Nb2CoGa3 (P6_3/mmc) by r²SCAN, from the Fermi surface => average plasma frequency ω_p 2.06 eV
C49 HfSi2 (Cmcm) by r²SCAN+rVV10, from the Fermi surface => average plasma frequency ω_p 3.90 eV [experimental value: plasma energy = 1.5 eV (Drude parameters from optical data collated by Nava et al.)]
LuOs2Al10 (Cmcm) by r²SCAN, from the Fermi surface => average plasma frequency ω_p 2.11 eV
SrLaSn6 (R-3m) by r²SCAN, from the Fermi surface => average plasma frequency ω_p 4.36 eV
Sc3Bi2Se (Immm) by r²SCAN, from the Fermi surface => average plasma frequency ω_p 3.26 eV
FeNiAs (Pm) by r²SCAN, from the Fermi surface => average plasma frequency ω_p 1.01 eV
SrY4Se5 (R-3m) by r²SCAN, from the Fermi surface => average plasma frequency ω_p 3.82 eV
B2 PdAl (Pm-3m) by r²SCAN, from the Fermi surface => average plasma frequency ω_p 8.32 eV
PdPb2 (I4/mcm) by r²SCAN+rVV10, from the Fermi surface => average plasma frequency ω_p 5.70 eV
Ni3Cu4 (I4/mmm) by r²SCAN, from the Fermi surface => average plasma frequency ω_p 6.08 eV
CuZr2S4 (Fd-3m) by r²SCAN+rVV10, from the Fermi surface => average plasma frequency ω_p 3.29 eV
La2SbO (P4/nmm) by r²SCAN, from the Fermi surface => average plasma frequency ω_p 3.21 eV